Calculated properties

At the LDA level, trigonal BaSi2 (space group P-3m1) (at 0.5 GPa) shows a volume per atom of 23.7 Å3/atom. In experiments on BaSi2 (P-3m1) at ambient pressure, the volume is 25.20 Å³/atom (diffraction).
At the LDA level, NbRhAl2 (space group P4/mmm) shows a volume per atom of 14.5 Å3/atom.
At the OFR2 level, PtPdNi2Si2 (space group P4mm) (-1.6% uniaxial strain along [001]) shows a volume per atom of 12.5 Å3/atom.
At the r2SCAN+rVV10 level, BiSnSbTe4 (space group R3m) shows a volume per atom of 33.3 Å3/atom.
At the r²SCAN level, SrScSb (space group P4/nmm) shows a volume per atom of 30.1 Å3/atom.
At the EAM (force field) level, AuCu (space group Pm-3m) shows a volume per atom of 14.5 Å3/atom. Measurements on AuCu (P4/mmm) find a volume of 14.39 Å³/atom (diffraction).
According to LDA, Cd4SSe3 (space group Pm) has a volume per atom of 26.5 Å3/atom.
According to mBEEF, Al5N2As3 (space group Imm2) has a volume per atom of 16.7 Å3/atom.
At the r²SCAN level, InAl2NAs2 (space group Imm2) (-0.75% biaxial strain in the (100) plane) shows a volume per atom of 19.5 Å3/atom.
At the PBEsol level, BeAgAuSiS4 (space group I-4) shows a volume per atom of 18.4 Å3/atom.
According to vdW-DF3-opt1, bct Sn (space group I4/mmm) has a volume per atom of 26.6 Å3/atom. When Sn (I4/mmm) is measured, the volume is 29.51 Å³/atom (diffraction).
According to r2SCAN+SOC, Ta6C5 (space group C2/m) (-1% biaxial strain in the (001) plane) has a volume per atom of 11.8 Å3/atom.
According to PBEsol, HfAuIn (space group F-43m) has a volume per atom of 21.8 Å3/atom.
At the PBEsol level, LiCa2PSe (space group P4/mmm) (-3% biaxial strain in the (001) plane) shows a volume per atom of 24.0 Å3/atom.
At the MACE-MPA-0 (machine-learned potential) level, Mg2CdZnO4 (space group R3m) (+2% uniaxial strain along [0001]) shows a volume per atom of 10.8 Å3/atom.
According to PBEsol, Sc3Zn2Ga (space group P-3m1) (+0.8% biaxial strain in the (0001) plane) has a volume per atom of 18.3 Å3/atom.